MgIn₂Se₂S₂ (R3̄m, #166) | the study of doping limits (r2SCAN+rVV10, against HSE06's band edges) | depth of the n-type pinning level below the bottom of the conduction band: -0.21 eV | E_pin(p-type) − E_VBM: 1.48 eV | larger of the n-type and p-type doping limits: 1.48 eV
Tb₄Pb₂C (I4/mmm, #139), Fᵢ center | r2SCAN (remark: 4f moments left out) | interstitial fluorine binding energy: 4.04 eV | ΔV_rel(F_i): 9.1 Å³ | change in total cell magnetisation on addition of one fluorine atom: 0.00 Bohr magnetons
Tm₆ReO₁₂ (R3̄, #148) | r2SCAN | mean atomic volume: 12.8 A^3/atom [lab value: volume 13.15 Å³/atom (diffraction)]
HfRuB2 (Pnma), (210) surface | r2SCAN | surface formation energy: 2.74 J m⁻²
Sc₃AlO₆ (R3, #146) | r2SCAN | mean atomic volume: 10.8 A^3/atom
Hf3Ni4As4 (Immm), (110) surface, slab: large | r2SCAN | ΔE_CO* (r2SCAN): -1.289 eV
alpha-Li₂O, spin-restricted | r2SCAN | mean atomic volume: 8.0 A^3/atom [lab value: Li2O (Fm-3m): volume 8.19 Å³/atom (diffraction)]
Heusler Co₂NbAl (Fm3̄m, #225), (331)-oriented surface | r2SCAN | surface formation energy: 2.87 J m⁻²